Calculated properties

Calculations on orthorhombic BiISe (space group Pnma) (fixed BiSI cell) with LDA yield a theoretical smallest direct gap of 1.367 eV. Experimentally, BiISe (Pnma) has a smallest direct gap of 1.39 eV (film, room-temperature photoluminescence peak). With PBEsol, we obtain for Pb2SnTiO6 (space group P4mm) a theoretical smallest direct gap of 2.233 eV. Calculations on trigonal C<sub>5</sub>Si<sub>3</sub>Ta<sub>2</sub> (space group P3m1) with PBE yield a volume of 12.1 Å³ per atom. With r2SCAN, we obtain for sphalerite (SZn) (remark: doubtful: it includes the strain energy of another functional's geometry) an energy relative to the P3m1 structure of -0.77 meV/atom.